Calculated properties

- wurtzite GaAs in P63mc: r²SCAN density 5.279 g/cm³, mean distance to the nearest neighbour 2.451 Å, lattice constant a 3.993 Å, lattice constant c 6.589 Å, mean distance from the Ga site to its 4 nearest neighbours 2.454 Å; vs experiment: a = 3.989, c = 6.564 Å (powder); GaAs (F-43m): density = 5.3161 g/cm³ (298 K, given as specific gravity)